Within PBE+D3, Zn<sub>2</sub>STe [R3m] (-0.8% biaxial strain in the (0001) plane) (remark: without LO-TO splitting) is found to have a highest phonon wavenumber at q = 0 (without LO–TO splitting) of 301 cm^-1.

Within PBE, GaAl<sub>3</sub>N<sub>4</sub> [Pm-3m] (at 8 GPa) is found to have a theoretical E<sub>g</sub> of 2.10 eV. In the lab, GaAl3N4 (alloy, P63mc) shows a band gap of 5.2 eV (film, doped, 295 K, photoluminescence).

Within LDA, In<sub>2</sub>PBi [P3m1] (remark: doubtful: it includes the strain energy of another functional's geometry) is found to have an enthalpy of formation of 0.01 eV atom⁻¹.

Within PET-OMat-S (machine-learned potential), LiPt7 [Fm-3m] (-0.8% uniaxial strain along [110]) is found to have an E<sub>strain</sub> of 0.618 meV/atom and a stress along the uniaxial loading direction (positive for tension) of -1.696 GPa.

Ga<sub>2</sub>SbI [P-6m2] was studied in r2SCAN+rVV10, where its density of electronic states g(E) within roughly 0.2 eV on either side of the Fermi level equals 0.403 states/eV per atom.

Within PBEsol, AgLaO<sub>2</sub> [R-3m] (remark: doubtful) is found to have an electron effective mass m* of 0.68 m₀.

ScBaLiTeO<sub>6</sub> [F-43m] was studied in r²SCAN, where its electron effective mass m* equals 1.23 m₀.

Within PBE, BeLiP [P4/nmm] is found to have an a-axis length of 3.604 Å, a lattice constant c of 5.996 Å, a mass per unit volume of 2.001 g/cc and a ⟨d<sub>NN</sub>⟩ of 2.344 Å. In experiments on it, a = 3.617, c = 6.032 Å (diffraction) and the density is 1.98 g/cm³ (anti-PbFCl type).

body-centered cubic tungsten was studied in WC, where its bulk modulus B equals 321 GPa. In the lab, it shows a bulk modulus of 310 GPa (bcc, 298 K).

Within rSCAN, Pd<sub>5</sub>La [P6/mmm] is found to have a theoretical E<sub>g</sub> of 0.00 eV.

In2GaAlP4 [R3m] was studied in PET-MAD-S 1.6+D3(BJ) (machine-learned potential), where its V/N equals 22.7 Å³/atom.

Within GFN1-xTB (tight binding), W<sub>6</sub>Nb [Fmmm] (remark: without LO-TO splitting) is found to have a highest phonon wavenumber at q = 0 (without LO–TO splitting) of 281 cm^-1.